When orthorhombic PdNiZn₂ in Pmmm (shear strain of +1.2% between the [100] and [001] directions) is calculated with DFT-PBE, the electronic density of states near the Fermi level (within about 0.2 eV) is 0.284 states/eV per atom, the average electron speed at the Fermi level is 7.853 10⁵ m/s, the strain-induced change in total energy is 0.263 meV per atom and the shearing stress is 0.583 GPa. We ran HSE06@PBE on rutile MgF₂ in P4₂/mnm ((001)-plane biaxial strain: +1%, cell clamped out of plane) and found that its theoretical bandgap energy is 9.22 eV. As measured, unstrained MgF2 (P42/mnm) has a band gap of 12.4 eV (reflectance). We ran hybrid DFT (HSE06) on an ultrathin sheet of Mo₃Se₅S (-0.75% in-plane biaxial strain) (remark: doubtful) and found that its electron affinity is 3.84 eV. When B1 CaO (at 0.5 GPa) is calculated with DFT-PBE, the electron effective mass is 0.57 m0. Measurements on CaO (phase not stated) at ambient pressure find an electron mass of 0.68 m_e (700 to 800 K, polaron, Hall mobility). We ran DFT-PBE on hcp Au (under biaxial strain of +0.5% in the (112̄0) plane) (remark: without LO-TO splitting) and found that its highest phonon wavenumber at q = 0 (without LO–TO splitting) is 130 cm⁻¹. We ran PET-OMAD-S (machine-learned potential) on cubic Cd₃HgSe₄ in P4̄3m and found that its longitudinal acoustic velocity (polycrystalline average) is 3.368 km s⁻¹, its polycrystalline transverse sound velocity is 1.541 km s⁻¹ and its Debye temperature from elastic constants is 169.7 K. When trigonal W₂Mo₂S₃Se₅ in P3m1 (under biaxial strain of +1.6% in the (0001) plane) is calculated with PBE+D3(BJ), the theoretical minimum direct band gap is 0.796 eV. We ran PET-OMAD-S (machine-learned potential) on tetragonal CaGaN in P4/nmm (under biaxial strain of -0.8% in the (001) plane) and found that its volume is 15.3 Å³ per atom. When unstrained CaGaN (P4/nmm) is measured, the volume is 16.05 Å³/atom (diffraction). We ran PET-MAD-S 1.6 (machine-learned potential) on tetragonal Sc₂GaAlN₄ in P4/mmm and found that its volume is 10.2 Å³ per atom. When rhombohedral NbZr₃O₈ in R3̄m is calculated with DFT-PBE (remark: doubtful: it includes the strain energy of another functional's geometry), the ΔHf is -3.10 eV/atom. We ran DFT-PBEsol on BaSnHf2O6 in P4/mmm (remark: without LO-TO splitting) and found that its highest phonon wavenumber at q = 0 (without LO–TO splitting) is 771 cm⁻¹. When 1T-VS2 in P-3m1 (on the lattice of TaS2) is calculated with DFT (LDA), the total magnetic moment per atom is 0.18 μB per atom. We ran DFT (LDA) on cuprite (Cu₂O) (shear strain of +1.5% between the [001] and [110] directions) and found that its electron effective mass is 0.93 m0. When unstrained Cu2O (Pn-3m) is measured, the electron mass is 0.99 m_e. When rhombohedral BaMgC₂O₆ in R3̄m (under biaxial strain of +2.25% in the (101̄0) plane) is calculated with DFT (r2SCAN), the electron effective mass is 0.93 m0. We ran AM05 on Li2RhScO4 in P-3m1 and found that its electron effective mass is 1.04 m0. When monoclinic Ti₂PtNiSi₄ in Pm (under biaxial strain of +0.8% in the (001) plane) is calculated with DFT-PBE, the longest Si bond length in the first coordination shell is 2.905 angstrom and the strain component in the direction normal to (001) is -0.782 %. We ran DFT (LDA) on orthorhombic Ag₃Cu₃Sb₂ in Pmm2 and found that its volume is 16.3 Å³ per atom. We ran PET-OMAD-S (machine-learned potential) on rhombohedral ScInN₂ in R3̄m (under biaxial strain of -2.4% in the (0001) plane) and found that its volume is 11.4 Å³ per atom. When orthorhombic ZnIn₂Se₄ in Fmm2 is calculated with DFT-PBEsol, the energy relative to the I4̄ ordering is 1.536 meV per atom. When hexagonal WReTe₄ in P6̄m2 is calculated with rev-vdW-DF2, the electronic density of states near the Fermi level (within about 0.2 eV) is 0.577 states/eV per atom, the spin polarization around the Fermi energy is 16.68 % and the maximum local spin moment is 0.384 Bohr magnetons. When orthorhombic Rb₃CoNiO₄ in Cmcm is calculated with PBE+U, the total magnetic moment per atom is 0.22 μB per atom. When tetragonal Ge₄Sn in I4̄m2 is calculated with PBEsol+SOC (remark: doubtful: it includes the strain energy of another functional's geometry), the ΔHf is 0.03 eV/atom. We ran DFT-PBE on monoclinic InGaAl₅As₇ in Cm (under uniaxial strain of +2% in the [010] direction) and found that its electron effective mass is 0.07 m0. We ran DFT-PBEsol on orthorhombic NaCdHBr₂ in Pmmm (in the unit cell of NaZnHBr₂) and found that its electron effective mass is 0.62 m0. We ran DFT-PBEsol on monoclinic Zr₂Ti₃N₅ in C2/m (at 1.5 GPa) and found that its electronic density of states near the Fermi level (within about 0.2 eV) is 0.396 states/eV per atom. When an ultrathin sheet of WMoSe₄ is calculated with LAK (remark: doubtful: it includes the strain energy of another functional's geometry), the ΔHf is -0.54 eV/atom. When Al2AsSb in P3m1 is calculated with PET-OMat-S (machine-learned potential), the stiffness matrix element C44 is 26.79 GPa, the Poisson's ratio (Hill) is 0.264, the Vickers hardness (empirical model) is 4.772 GPa, the longitudinal acoustic velocity (polycrystalline average) is 5.037 km s⁻¹, the polycrystalline transverse sound velocity is 2.853 km s⁻¹ and the Debye temperature from elastic constants is 315.6 K. We ran MACE-MPA-0 (machine-learned potential) on tetragonal AlPO₄ in I4̄ (under biaxial strain of -0.75% in the (001) plane) (remark: without LO-TO splitting) and found that its highest phonon wavenumber at q = 0 (without LO–TO splitting) is 1081 cm⁻¹. We ran DFT (r2SCAN) on Cs2AuYI6 in P4/mmm (remark: doubtful) and found that its electronic density of states near the Fermi level (within about 0.2 eV) is 0.068 states/eV per atom. We ran revPBE on tetragonal HfSiO₄ in P4̄m2 (remark: doubtful: it includes the strain energy of another functional's geometry) and found that its ΔHf is -2.32 eV/atom. Measurements on HfSiO4 (hafnon (zircon structure), I41/amd) find a formation enthalpy of -2050.6 kJ/mol (298 K, drop solution calorimetry). When vacancy-ordered double perovskite K₂TiCl₆ is calculated with DFT (r2SCAN), the theoretical bandgap energy is 2.42 eV. We ran DFT-PBE on tetragonal RuNiGe₂ in P4/mmm and found that its min. optical phonon freq. at Γ (imag. as negative) is 93.96 cm⁻¹.